{"compound": "SiO2", "space_group": "Pna2_1", "system": "(010)-oriented surface, 10.6 Å film", "method": "GGA-PBEsol", "electron affinity (EA) [eV]": 4.30, "lab value": "SiO2 (amorphous): electron affinity = 0.9 eV (300 K, approximate)"}
{"compound": "ScNb3Re2", "space_group": "Cm", "system": "Mg_Sc, 1 in 6", "method": "GGA-PBE", "lattice parameter a [Å]": 9.295, "lattice parameter b [Å]": 5.297, "cell length c [Å]": 5.469, "average distance from the dopant site to its 16 nearest neighbors [Å]": 3.173, "relative change in mean atomic volume [%]": -0.295}
{"compound": "AsSbSe2Te", "space_group": "R3m", "system": "sheet, 2 layers", "method": "PET-OMat-S+D3(BJ) (machine-learned potential)", "cleavage energy [J/m^2]": 0.39}
{"compound": "wurtzite ZnO", "space_group": "P63mc", "system": "(10-10) surface, 8.4 Å film", "method": "GGA-PBEsol", "calculated energy gap [eV]": 0.99, "lab value": "bulk ZnO (wurtzite, P63mc): band gap = 3.37 eV (bulk)"}
{"compound": "VMoN2", "space_group": "P-3m1", "system": "(10-10)-oriented surface, 9.6 Å film", "method": "r²SCAN", "vacuum work function [eV]": 4.29}
{"compound": "Li2O", "space_group": "R-3m", "system": "neutral O vacancy, under +1.6% of biaxial strain in the (111) plane, 24-atom cell", "method": "HSE06@PBE", "calculated maximum bandgap in the neighbourhood of the Fermi energy [eV]": 2.985, "calculated energy gap between occupied and unoccupied states [eV]": 2.703, "lab value": "undoped Li2O (Fm-3m): band gap = 8.0 eV (single crystal)"}
{"compound": "tetragonal CsAgCl2", "method": "SevenNet-0 (machine-learned potential)", "mean atomic volume [A^3/atom]": 33.3, "lab value": "CsAgCl2 (Cmcm): volume = 29.84 Å³/atom (diffraction)"}
{"compound": "half-Heusler HfPtGe", "space_group": "F-43m", "system": "(110) surface, 10.8 Å film", "method": "PET-MAD-S 1.6 (machine-learned potential)", "surface energy per unit area [J/m^2]": 2.12}
{"compound": "ordered Zn0.25Cd0.75O", "space_group": "Pm-3m", "method": "GGA-PBE", "mean atomic volume [A^3/atom]": 12.8}
{"compound": "ordered LiTa0.5Nb0.5O3", "space_group": "R3", "method": "GGA-PBE", "calculated maximum bandgap in the neighbourhood of the Fermi energy [eV]": 4.141, "calculated energy gap between occupied and unoccupied states [eV]": 4.141}
{"compound": "Ta2NbGe6", "space_group": "C222", "system": "(001)-oriented surface, 13.6 Å film", "method": "MACE-MPA-0 (machine-learned potential)", "surface energy per unit area [J/m^2]": 1.45}
{"compound": "CuAl7", "space_group": "C2/m", "system": "neutral Al vacancy (site 3 of 4), 24-atom cell, Al-rich", "method": "r²SCAN", "defect formation energy [eV]": 0.87}
{"compound": "ordered Sn0.0625Ge0.0625Si0.875", "space_group": "Cm", "method": "GGA-PBEsol", "lattice parameter a [Å]": 12.83, "lattice parameter b [Å]": 7.764, "cell length c [Å]": 9.295}
{"compound": "zinc blende BP", "space_group": "F-43m", "system": "(110)-oriented surface, 6.4 Å film", "method": "GGA-PBE", "surface energy per unit area [J/m^2]": 1.94}
{"compound": "open-framework Si (Si24)", "system": "V_Si^0 (site 2 of 3), 36-atom cell", "method": "HSE", "calculated energy gap between occupied and unoccupied states [eV]": 0.000, "maximum local spin moment [Bohr magnetons]": 0.185}
{"compound": "Al2NP", "space_group": "R3m", "system": "(11-20)-oriented surface, 3.5 Å film", "method": "GGA-PBE", "IP [eV]": 5.87}
{"compound": "Ga4P2NAs", "space_group": "Ima2", "method": "GGA-PBE", "remark": "doubtful: it includes the strain energy of another functional's geometry", "E_mix (ref. Ga4P3As and Ga4N3As, both Amm2) [meV per atom]": 70.43}
{"compound": "GeBiSbTe4", "space_group": "R3m", "system": "V_Te^0 (next to 3 Ge and 3 Sb), 28-atom cell", "method": "r2SCAN+rVV10", "average outward displacement of the defect's nearest neighbors [Å]": -0.066, "largest displacement of a host atom [Å]": 0.244}
{"compound": "TlGaAl2", "space_group": "P2/m", "method": "GGA-PBEsol", "calculated energy gap [eV]": 0.00}
{"compound": "Hg2MgZn5S4Te4", "space_group": "P1", "method": "MACE-MPA-0+D3(BJ) (machine-learned potential)", "mean atomic volume [A^3/atom]": 25.5}
{"compound": "chalcopyrite CuGaSe2", "space_group": "I-42d", "system": "(110)-oriented surface, 5.9 Å film", "method": "PBE+D3(BJ)", "IP [eV]": 5.27}
{"compound": "Hf2TiMoSi4", "space_group": "Pm", "system": "Sn_Si (site 4 of 4), 1 in 16", "method": "GGA-PBE", "D(E) averaged from about 0.4 eV below to about 0.4 eV above E_F [states/eV per atom]": 0.560}
{"compound": "Ta3Br8", "space_group": "P-3m1", "system": "sheet, 2 layers", "method": "PBE+D3(BJ)", "vacuum work function [eV]": 4.07}
{"compound": "MoSSe", "space_group": "Cm", "system": "nanosheet, 2 layers", "method": "r2SCAN+D3(BJ)", "remark": "doubtful", "IP [eV]": 5.10}
{"compound": "FeAs2", "space_group": "Pnnm", "system": "(010) surface, 18.0 Å film", "method": "GGA-PBEsol", "vacuum work function [eV]": 4.98}
{"compound": "GaBNAs", "space_group": "Pmn2_1", "method": "DFT-LDA", "remark": "doubtful: it includes the strain energy of another functional's geometry", "formation enthalpy [eV/atom]": -0.37}
{"compound": "ordered Hf0.25Zr0.75", "space_group": "P-6m2", "system": "V_Hf^0, 36-atom cell", "method": "GGA-PBEsol", "D(E) averaged from about 0.4 eV below to about 0.4 eV above E_F [states/eV per atom]": 1.071}
{"compound": "Ga2BSbP2", "space_group": "P1", "method": "DFT-LDA", "density [g/cm³]": 5.019, "mean nearest-neighbour distance [Å]": 2.149, "lattice parameter a [Å]": 6.337, "lattice parameter b [Å]": 6.469, "cell length c [Å]": 6.496, "avg. NN distance (P) [Å]": 1.993}
{"compound": "CdSn2Te3", "space_group": "P-3m1", "system": "(10-10)-oriented surface, 11.6 Å film", "method": "GGA-PBE", "IP [eV]": 4.69}
{"compound": "ordered Sb2Se1.5Te1.5", "space_group": "Cm", "system": "nanosheet, 1 layer", "method": "PBE+D3(BJ)", "remark": "doubtful", "electron affinity (EA) [eV]": 4.64}
{"compound": "rock salt SnSe", "space_group": "Fm-3m", "system": "(110)-oriented surface, 14.7 Å film", "method": "LAK", "remark": "doubtful: the k-mesh, or the interpolation on it, may be too coarse", "vacuum work function [eV]": 4.00, "lab value": "SnSe (Pnma): work function = 3.9 eV"}
{"compound": "Bi5SbTe9", "space_group": "Cm", "system": "nanosheet, 1 layer", "method": "DFT-LDA", "remark": "doubtful: it includes the strain energy of another functional's geometry", "formation enthalpy [eV/atom]": -0.13}